At the MACE-MPA-0 (machine-learned potential) level, cubic Hf4O12SnZn3 [Im-3, No. 204] shows a lowest optical-branch frequency at the BZ center (negative for an imaginary mode) of -97.48 cm-1.
At the PBE level, tetragonal O5V2 [I4/mmm, No. 139] (under 5 GPa) shows an average DOS within approximately ±0.2 eV of the Fermi level of 0.296 states/eV per atom.
According to PBE, an atomically thin sheet of S3SeTi2 has an ionization energy of 6.21 eV.
According to optB88-vdW, trigonal La2O2Se [P-3m1, No. 164] (under uniaxial strain of -2% in the [0001] direction) has a computed band gap of 2.40 eV.
According to PET-OMat-S (machine-learned potential), ZnSnPSb [Pmm2] has a mean atomic volume of 27.8 Å³ per atom.
At the PET-OMat-S (machine-learned potential) level, rhombohedral AlLiTe2 [R3m, No. 160] shows an elastic constant C44 of 8.06 GPa.
At the SCAN level, RhNi5Cu2Al8 [Cmmm] shows an average DOS within approximately ±0.4 eV of the Fermi level of 0.353 states/eV per atom.
When HfO2 (P21/c) is measured, the highest zone-centre phonon is 773 cm⁻¹ (Raman scattering). According to MACE-MPA-0 (machine-learned potential), cubic HfO2 [Fm-3m] (remark: without LO-TO splitting) has a maximum zone-center phonon frequency (no LO-TO splitting) of 575 cm-1.